DFT results

Q: What does r2SCAN+SOC give for Nb11Os in Immm?
A: The volume is 17.6 Å³ per atom.

Q: What does DD-PBE0 give for Cd5STe4 in I-4?
A: The calculated band gap is 1.25 eV.

Q: What does rigid-ion Morse (force field) give for BaSr3Sn4O12 in P4/mmm?
A: The lowest optical phonon at the zone centre (negative if imaginary) is 65.29 cm⁻¹.

Q: What does SevenNet-l3i5 (machine-learned potential) give for Ba2ZrPbO6 in Fm-3m?
A: The shear modulus (Hill average) is 69.44 GPa, the Young's modulus (Hill average) is 177.9 GPa, the highest zone-centre vibration of the computed cell is 723.5 cm⁻¹, the Poisson's ratio (Hill average) is 0.281, the longitudinal speed of sound in a polycrystal is 5.710 km/s and the transverse speed of sound in a polycrystal is 3.152 km/s.

Task: estimate the PET-MAD-S 1.6+D3(BJ) (machine-learned potential) result for Cs2Rb2AuI2Br in Cmmm.
Answer: energy of formation -1.55 eV per atom

Task: estimate the r2SCAN result for WSi3C4 in Amm2 ((001)-plane biaxial strain: -1.5%).
Answer: volume 10.9 Å³ per atom

As measured, In0.5Ga0.5P (alloy) at ambient pressure has a band gap of 1.99 eV (13 K, direct).
Q: What does HSE06 give for InGaP2 in Cmmm (pressure: 1.5 GPa)?
A: The calculated band gap is 1.83 eV.

Experimentally, unstrained RuGe (B20 cubic, P213) has a band gap of 0.15 eV (ceramic, electrical resistivity).
Q: What does B3PW91 give for FeSi-type RuGe (uniaxial strain ∥ [110]: -0.5%) (remark: doubtful)?
A: The calculated band gap is 0.97 eV.

Task: estimate the sX-LDA result for ZrSn2S5Se in P3m1 ((0001)-plane biaxial strain: +0.8%).
Answer: calculated band gap 1.26 eV

Task: estimate the SCAN+rVV10 result for Mg2PtAg in Fm-3m.
Answer: energy of formation -0.68 eV per atom

Task: estimate the PET-OMat-S (machine-learned potential) result for Zr3MoPd2Si3 in Amm2.
Answer: energy of formation -0.89 eV per atom

Task: estimate the PBEsol result for Li2Nb2Se3S in P3m1 (uniaxial strain ∥ [11-20]: +1.5%).
Answer: lowest optical phonon at the zone centre (negative if imaginary) 48.69 cm⁻¹

Q: What does MS-PBEl give for Ti2PdIn in P4/mmm?
A: The density of states within about 0.2 eV of the Fermi level is 1.035 states/eV per atom and the mean Fermi velocity is 3.580 10⁵ m/s.

Task: estimate the HISS+SOC result for In2Al2N3As in Cm.
Answer: volume 15.2 Å³ per atom

Task: estimate the PBEsol result for Rb2HfBrI5 in I4mm.
Answer: energy of formation -1.46 eV per atom

Task: estimate the r2SCAN-L result for Si2Al3 in R-3m (same cell size and shape as Ga2Al3).
Answer: density of states within about 0.2 eV of the Fermi level 0.414 states/eV per atom